Within rev-vdW-DF2, a 2D sheet of beta-GaSe in P6$_{3}$/mmc (3 layers) is found to have a calculated band gap of 1.10 eV. In the lab, GaSe (P63/mmc) shows a band gap of 2.3 eV (film, 3 layers, 77 K, scanning tunnelling spectroscopy).